Computed values

[r²SCAN+rVV10] C7H8O2Te (P-1): calculated bandgap energy = 2.16 eV
[r2SCAN] MgPd4Zn2Ga (Cmmm, orthorhombic): largest Zn–ligand distance in the first coordination shell = 3.056 angstrom
[r2SCAN] Si5CSn4 (R3m, rhombohedral), 6 GPa: atomic volume = 21.9 Å3/atom
[CHGNet 0.3.0+D3(BJ) (machine-learned potential)] LuI3 (P63/m, hexagonal), +3.6% shear deformation between [0001] and [11-20]: energy relative to the unstrained structure = 0.591 meV per atom, τ = 0.113 GPa
[LAK] BaMg2LaFe (P4/mmm, tetragonal), (001)-plane biaxial strain: +2%: DOS within ~0.2 eV of EF = 0.806 states/eV per atom
[LAK] W3MoO12 (I4mm, tetragonal): strong-absorption edge at α = 10 × 10⁴ cm⁻¹ = 2.155 eV, reflectance at 589 nm = 23.67 %, real refractive index (589 nm) = 2.809, real refractive index (193 nm) = 1.515, Im(ñ) at 193 nm = 0.931
[HSE06] CaIn2Pb (P4/mmm, tetragonal): calculated bandgap energy = 0.00 eV
[PET-OMAD-S (machine-learned potential)] Cu2SnSiP4 (I-4) (remark: without LO-TO splitting): top zone-centre optical mode = 450 1/cm
[PBEsol] Hf4Ni3Co (Pmmm, orthorhombic): DOS within ~0.2 eV of EF = 0.938 states/eV per atom
[PET-MAD-S 1.6 (machine-learned potential)] Cd3PdGa3Sn2 (P-62m, hexagonal): atomic volume = 21.2 Å3/atom
[r2SCAN] In3Al4P4As3 (R3m, rhombohedral): atomic volume = 23.7 Å3/atom
[SevenNet-l3i5 (machine-learned potential)] SrHgS2O8 (R-3, rhombohedral): lowest zone-center optical phonon frequency (negative if imaginary) = 40.23 1/cm
[r2SCAN] RbPrS2 (R-3m): atomic volume = 29.7 Å3/atom; vs experimental value: volume = 29.44 Å³/atom (293 K, diffraction)
[HSE06] SrPd3B (Imma): lowest zone-center optical phonon frequency (negative if imaginary) = 48.82 1/cm
[mBEEF] CaAgZnSi2 (I-4m2): enthalpy of formation = -0.28 eV atom⁻¹
[HSE06] CoPtNi3Al3 (P4mm, tetragonal): calculated bandgap energy = 0.00 eV
[SOGGA] V2MoSe6 (P-6m2, hexagonal): net magnetic moment μ = 0.18 μB per atom
[PBEsol+D3(BJ)] stannite Cu2CdSiTe4 (I-42m, tetragonal) (remark: doubtful): CBM effective mass = 0.07 m0
[LDA] Ti2ReSe2Te4 (P3m1) (remark: doubtful: it includes the strain energy of another functional's geometry): enthalpy of formation = -0.44 eV atom⁻¹
[PBEsol] EuCuSF (P4/nmm), -1% uniaxial strain along [001]: mean strain normal to the load axis = 0.334 %
[PET-OMat-S (machine-learned potential)] Al5PtPd2 (I4/mmm, tetragonal): atomic volume = 14.9 Å3/atom
[HLE16] La3NbO7 (Cmcm): harmonic mean of the directional hole effective masses = 3.320 m0
[PBEsol+DMFT] NiAs-type NbS: largest persistent d-electron local moment in the paramagnet = 0.129 μB, max. d-shell μ_inst = 1.693 μB, quasiparticle mass renormalization = 1.125
[OFR2] Ga3NAs2 (P3m1), on the lattice of Ga3NP2: calculated bandgap energy = 0.00 eV
[HSE06+D3] C5H8S3 (C2/c, monoclinic): calculated bandgap energy = 3.35 eV
[LDA] C15 Laves phase TaV2: calculated bandgap energy = 0.00 eV; vs experimental value: band gap = 0 eV (C-15, a metal, no gap)
[MACE-MPA-0 (machine-learned potential)] CoTi2O4 (Fd-3m, cubic): compression modulus = 163 GPa
[r2SCAN] K2NbCl2Br4 (C2/m, monoclinic): enthalpy of formation = -1.68 eV atom⁻¹
[DSH] α-UH2O4, (100)-plane biaxial strain: +3%: calculated direct band gap = 6.221 eV
[LDA] ZrMoS2Te2 (P3m1, trigonal) (remark: doubtful: it includes the strain energy of another functional's geometry): enthalpy of formation = -0.83 eV atom⁻¹
[HSE06] NaAg2GaCl6 (R3, rhombohedral): calculated bandgap energy = 3.43 eV
[LDA+SOC] YGaI (P-3m1): DOS within ~0.2 eV of EF = 0.246 states/eV per atom